Computed values

Q: What does DFT (PBEsol) give for Y2In2BN5 (space group R-3m)?
A: The calculated band gap is 0.63 eV.

Q: What does r2SCAN meta-GGA give for cadmium germanium diphosphide chalcopyrite (+1% biaxial strain in the (001) plane)?
A: The volume is 22.6 Å³/atom.
In the lab, unstrained CdGeP2 (I-42d) shows a volume of 22.15 Å³/atom (diffraction).

Q: What does r2SCAN meta-GGA give for La2PtSe (lanthanum platinum selenide) (space group R-3m) (remark: doubtful)?
A: The mean Fermi velocity is 2.742 10⁵ m/s.

Task: estimate the SCAN+rVV10 result for Tl4GeBi2S (space group I-42m).
Answer: volume 34.2 Å³/atom